DFT results

HSE run on LuTa3O9 (P21/m) finished: theoretical smallest direct gap = 5.12 eV
HSE run on K4O12Zr5 (P-3m1) finished: theoretical smallest direct gap = 4.64 eV
HSE run on Au2GeSSe2 (Cmc21) finished: theoretical smallest direct gap = 0.57 eV
HSE run on O20Sn7Ti3 (Cmmm) finished: theoretical smallest direct gap = 3.70 eV
HSE run on AlCu2InSSe3 (P1) finished: theoretical smallest direct gap = 1.63 eV, theoretical E_gap with SO coupling = 1.58 eV
HSE run on ν-BNdO3 (remark: 4f levels left out) finished: theoretical smallest direct gap = 6.91 eV
HSE run on BDy5O13Si2 (P21/m) (remark: 4f levels left out) finished: theoretical smallest direct gap = 6.43 eV, theoretical E_gap with SO coupling = 6.40 eV
HSE run on alpha-BiFeO3 finished: theoretical smallest direct gap = 3.47 eV
HSE run on Mn3Nb6O11 (P-3m1) finished: theoretical smallest direct gap = 1.68 eV, density = 6.15 g/cm³, formation energy ΔE_cp relative to the most competing phases = -66 meV atom⁻¹
HSE run on Cd3S4Zn (P-43m) finished: theoretical smallest direct gap = 2.37 eV
HSE run on BiSbTe3 (R3m) finished: theoretical smallest direct gap = 0.65 eV, theoretical E_gap with SO coupling = 0.07 eV
HSE run on sulvanite-type Cu3NbSe4 finished: theoretical smallest direct gap = 2.71 eV [experiment: smallest direct gap = 2.45 eV (powder, optical absorption)]
HSE run on SbSiTe3 (R-3) finished: theoretical smallest direct gap = 0.76 eV, theoretical E_gap with SO coupling = 0.49 eV [experiment: band gap = 0.6 eV (powder, optical absorption edge)]
HSE run on As2CaZn2 (P-3m1) finished: theoretical smallest direct gap = 1.28 eV, theoretical E_gap with SO coupling = 1.17 eV
HSE run on AsSb3Te6 (R3m) finished: theoretical smallest direct gap = 0.60 eV, theoretical E_gap with SO coupling = 0.25 eV
HSE run on PbSn4Te5 (R-3m) finished: theoretical smallest direct gap = 0.36 eV, theoretical E_gap with SO coupling = 0.00 eV
HSE run on Ag2MgGeTe4 (I-42m) finished: theoretical smallest direct gap = 0.80 eV
HSE run on MnTi3V8O28 (R-3) finished: theoretical smallest direct gap = 3.26 eV
HSE run on Al14Ba12O33 (I-4) finished: theoretical smallest direct gap = 3.27 eV, theoretical E_gap with SO coupling = 3.26 eV
r2SCANh run on MgO5V2 (Cmcm) finished: theoretical smallest direct gap = 3.10 eV, density = 3.42 g/cm³, formation energy ΔE_cp relative to the most competing phases = 6 meV atom⁻¹
HSE run on N9PS (P21/c) finished: theoretical smallest direct gap = 4.42 eV
HSE run on CaHfO7Si2 (C2) finished: theoretical smallest direct gap = 6.95 eV
HSE run on Br2ClCr (C2/m) finished: theoretical smallest direct gap = 3.08 eV
HSE run on Rb2CN2 (C2/m) finished: theoretical smallest direct gap = 4.32 eV, theoretical E_gap with SO coupling = 4.30 eV
HSE run on HfK2Te3 (P21/m) finished: theoretical smallest direct gap = 1.27 eV, theoretical E_gap with SO coupling = 1.09 eV
HSE run on Ba2BeN2 (C2/m) finished: theoretical smallest direct gap = 1.74 eV, theoretical E_gap with SO coupling = 1.75 eV
HSE run on Mn2O8V3 (C2/m) finished: theoretical smallest direct gap = 2.60 eV, density = 4.56 g/cm³, formation energy ΔE_cp relative to the most competing phases = 26 meV atom⁻¹
HSE run on ZnBeGe2N4 (Pc) finished: theoretical smallest direct gap = 4.02 eV, theoretical E_gap with SO coupling = 4.02 eV
HSE run on BaSi2-type BaGe2 finished: theoretical smallest direct gap = 1.07 eV [experiment: band gap = 1.0 eV (orthorhombic)]
r2SCAN+rVV10 run on Bi2CdTe4 (R-3m), spin polarisation off finished: theoretical smallest direct gap = 0.79 eV
HSEsol run on Be2CuGaTe4 (I-42m) finished: theoretical smallest direct gap = 2.31 eV, density = 5.67 g/cm³, formation energy ΔE_cp relative to the most competing phases = 17 meV atom⁻¹
HSE run on CsDyO2 (P63/mmc) (remark: 4f levels left out) finished: theoretical smallest direct gap = 4.43 eV